{"compound": "triclinic RhSrF7", "space_group": "P-1", "method": "r²SCAN", "volume per atom [Å^3/atom]": 14.5}
{"compound": "hexagonal CsH", "space_group": "P6/mmm", "method": "r2SCAN+rVV10", "net magnetization [μ_B/atom]": 0.00}
{"compound": "double perovskite OsFeCa2O6", "method": "PBE", "calculated E_gap [eV]": 0.37, "expt.": "band gap 1.2 eV"}
{"compound": "triclinic P3O4F5", "space_group": "P1", "method": "r2SCAN+D4", "volume per atom [Å^3/atom]": 14.2}
{"compound": "monoclinic TcLi2O3", "space_group": "C2/m", "method": "r2SCAN linear response", "Curie-Weiss temperature from linear response [K]": -1248}
{"compound": "RbNdTe2", "space_group": "P63/mmc", "method": "PBE", "remark": "4f levels left out", "calculated E_gap [eV]": 1.33}
{"compound": "cubic MnTi", "space_group": "Pm-3m", "method": "PBE", "volume per atom [Å^3/atom]": 13.4}
{"compound": "HfFe3Ir8", "space_group": "P-62m", "method": "r²SCAN", "net magnetization [μ_B/atom]": 0.00}
{"compound": "hexagonal ThCa2S3", "space_group": "P63/mmc", "method": "r2SCAN+rVV10", "volume per atom [Å^3/atom]": 23.0}
{"compound": "trigonal V2OCl2", "space_group": "P-3m1", "method": "r2SCAN+rVV10", "net magnetization [μ_B/atom]": 0.00}
{"compound": "orthorhombic Sn2La3Si", "space_group": "Pnma", "method": "r²SCAN", "crystal density [g/cc]": 6.27, "energy relative to competing phases [meV atom⁻¹]": 36, "cohesion energy [eV/atom]": 4.68, "density of states at the Fermi energy [per eV per atom]": 0.61}
{"compound": "CsCl-type CsI", "method": "HSE06", "calculated minimum direct energy gap [eV]": 4.89, "expt.": "band gap 6.4 eV"}
{"compound": "rhombohedral Au3Cs3Sb2", "space_group": "R-3m", "method": "an optimally tuned hybrid (PBE-based)", "tuned percentage of short-range HF exchange [%]": 25.8, "mean-square spread of the Wannier orbital chosen for optimal tuning [Å²]": 4.94}
{"compound": "tetragonal Pt4Ir2HfEu", "space_group": "I4/mmm", "method": "r²SCAN", "maximum local magnetic moment [μ_B]": 6.28, "spontaneous magnetization [T]": 0.00, "absolute value of the spin polarization at E_F [%]": 0.0, "FM stabilisation energy against the most favourable competing order [meV per magnetic atom]": 0.0}
{"compound": "rhombohedral Ra2Cs2SbBr3", "space_group": "R-3m", "method": "the RPA on the volume (on PBEsol's orbitals)", "RPA equilibrium volume [Å^3/atom]": 46.06}
{"compound": "hexagonal Ga2Rh3Sr", "space_group": "P6/mmm", "method": "PBEsol", "volume per atom [Å^3/atom]": 17.3}
{"compound": "Y3MnN", "space_group": "Pm-3m", "method": "r²SCAN", "maximum local magnetic moment [μ_B]": 4.78, "spontaneous magnetization [T]": 0.51, "absolute value of the spin polarization at E_F [%]": 71, "FM stabilisation energy against the most favourable competing order [meV per magnetic atom]": 75.9}
{"compound": "monoclinic Mg2BaLi2Te4", "space_group": "P2/m", "method": "HSEsol", "heat of formation [eV/atom]": -1.24}
{"compound": "monoclinic CuRb3Cl5", "space_group": "C2/c", "method": "r2SCAN+rVV10", "crystal density [g/cc]": 3.16, "energy relative to competing phases [meV atom⁻¹]": 53, "cohesion energy [eV/atom]": 3.24}
{"compound": "TiFeBe4", "space_group": "F-43m", "method": "r²SCAN", "heat of formation [eV/atom]": -0.30}
{"compound": "tetragonal Cu2Mg7Y7La4", "space_group": "P4mm", "system": "nonmagnetic calculation", "method": "r²SCAN", "volume per atom [Å^3/atom]": 27.9}
{"compound": "cubic RhBaNaH6", "space_group": "F-43m", "method": "r²SCAN", "heat of formation [eV/atom]": -0.56}
{"compound": "tetragonal CuSrTeF", "space_group": "P4/nmm", "method": "HSE06", "calculated E_gap [eV]": 2.54}
{"compound": "monoclinic V4NaO8", "space_group": "Pm", "method": "r2SCAN+U", "volume per atom [Å^3/atom]": 10.5}